Computed values

In experiments on Pd2SnY (Fm-3m), the volume is 18.96 Å³/atom (diffraction). At the PBEsol level, full-Heusler Pd2SnY shows a volume of 18.7 Å³/atom.
In experiments on BaF2 (Fm-3m) at ambient pressure, the thermal conductivity is 0.109 W/(cm K) (single crystal, 305 K). At the PET-OMAD-S+D3(BJ) (machine-learned potential) level, frankdicksonite (barium fluoride) (at 2 GPa) shows a mean lattice thermal conductivity at 300 K of 10.51 W/(m K) and a mean lattice thermal conductivity at 300 K with a single isotope of each element of 10.55 W/(m K).
According to PBEsol, CNNaO [R3m, #160] has a mean electron mass of 0.65 m_e.
At the revPBE level, AsBNb2 [P63/mmc, #194] shows a density of states within about 0.2 eV of the Fermi level of 0.293 states/eV per atom.
According to PET-OMat-S (machine-learned potential), BMoW [P3m1, #156] (remark: without LO-TO splitting) has a top optical phonon of 680 cm-1.
According to PBEsol, yttrium hexaboride [Pm-3m, #221] (+4.5% biaxial strain in the (001) plane, other dimensions held) has a density of states within about 0.2 eV of the Fermi level of 0.134 states/eV per atom, an energy relative to the unstrained cell of 55.02 meV/atom and a mean in-plane stress, positive in tension of 18.38 GPa.
Measurements on unstrained GaSb (ZnS type, F-43m) find a band gap of 0.7 eV (298 K). At the PBE0 level, zinc blende gallium antimonide (+2.25% uniaxial strain along [111], other dimensions held) shows a computed band gap of 1.28 eV.
According to PET-MAD-S 1.6+D3(BJ) (machine-learned potential), defect chalcopyrite zinc thiogallate [I-4, #82] has a mean lattice thermal conductivity at 300 K of 13.90 W/(m K), a lattice thermal conductivity across the c axis at 300 K of 12.79 W/(m K), a lattice thermal conductivity along the c axis at 300 K of 16.13 W/(m K) and a mean lattice thermal conductivity at 300 K with a single isotope of each element of 14.38 W/(m K).
At the PBE level, cubic perovskite CsHgF3 [Pm-3m] (remark: doubtful) shows a hole mass (harmonic mean over directions) of 0.805 m_e.
At the PET-OMat-S (machine-learned potential) level, C2TaVW [R3m, #160] shows an energy of formation of -0.41 eV/atom.
At the PBE level, hexagonal lanthanum oxysulfide [P-3m1, #164] (+4.5% biaxial strain in the (0001) plane) shows a mean electron mass of 1.06 m_e.
As measured, Pd3Sn (Pm-3m) has a = 3.97 Å (cubic (fcc)). At the PBEsol level, L12 Pd3Sn [Pm-3m, #221] shows a density of 11.59 g/cm³, a mean distance to the nearest neighbour of 2.810 Å, a lattice constant a of 3.974 Å and a mean distance from the Pd site to its 12 nearest neighbours of 2.810 Å.